Computed values

We ran DFT (LDA) on RbPt4Pb (Cmmm, orthorhombic) and found that its density is 14.46 g/cm³ and its states at Fermi level is 0.48 per eV per atom.

We ran DFT-r2SCAN on YNi4Si (Cmmm, orthorhombic) and found that its bulk modulus is 169 GPa.

We ran DFT-r2SCAN on Ni9Ga7 (Immm, orthorhombic) and found that its bulk modulus is 181 GPa.

We ran DFT-r2SCAN on Sc7Zr2Cl11 (Amm2, orthorhombic) and found that its largest atomic moment is 0.28 μB, its magnetisation is 0.02 T, its size of the spin polarisation at Fermi level is 69 % and its lead of parallel spins over the best other order is -1 meV per magnetic atom.

When CsCrTe (P4/nmm) is calculated with r²SCAN+rVV10, the largest atomic moment is 4.03 μB, the magnetisation is 0.00 T and the lead of parallel spins over the best other order is -245 meV per magnetic atom.

When LaPtAsO6 (P312, trigonal) is calculated with DFT-r2SCAN, the shear modulus is 59 GPa and the Young's modulus is 157 GPa.

We ran DFT-r2SCAN on Mn3O(CN2)2 (R-3m, rhombohedral) and found that its density is 3.91 g/cm³, its energy above competing phases is 22 meV/atom and its cohesive energy is 5.31 eV/atom.

We ran DFT-r2SCAN on SrAu3Zn2 (P6/mmm, hexagonal) and found that its formation energy is -0.50 eV per atom.

We ran DFT-r2SCAN on Ti2TcCu (Fm-3m, cubic) and found that its shear modulus is 59 GPa and its Young's modulus is 160 GPa.

We ran DFT-r2SCAN on LiAgO2 (P42/mmc, tetragonal) and found that its formation energy is -0.88 eV per atom.

When CrVI4 (Imma, orthorhombic) is calculated with r²SCAN+rVV10, the density is 5.22 g/cm³, the energy above competing phases is 13 meV/atom and the cohesive energy is 3.13 eV/atom.

We ran DFT-r2SCAN on Ag2MnGaTe4 (P2221, orthorhombic) and found that its density is 5.74 g/cm³, its energy above competing phases is 34 meV/atom, its cohesive energy is 2.91 eV/atom and its states at Fermi level is 0.31 per eV per atom.

We ran DFT-PBEsol on C15b Laves phase CaMgNi4 and found that its formation energy is -0.19 eV per atom.

When Hf2V4H11 (R3, rhombohedral) is calculated with DFT-r2SCAN, the volume is 7.0 Å³ per atom.

We ran DFT (LDA) on Cu2Sb-type MnAlGe (P4/nmm) and found that its calculated band gap is 0.00 eV. As measured, it has a band gap of 0 eV (metallic, no gap).

When CaS2 (calcium disulfide) (P63/mmc, hexagonal) is calculated with HSE06+D3, the net magnetic moment is 0.00 μB per atom.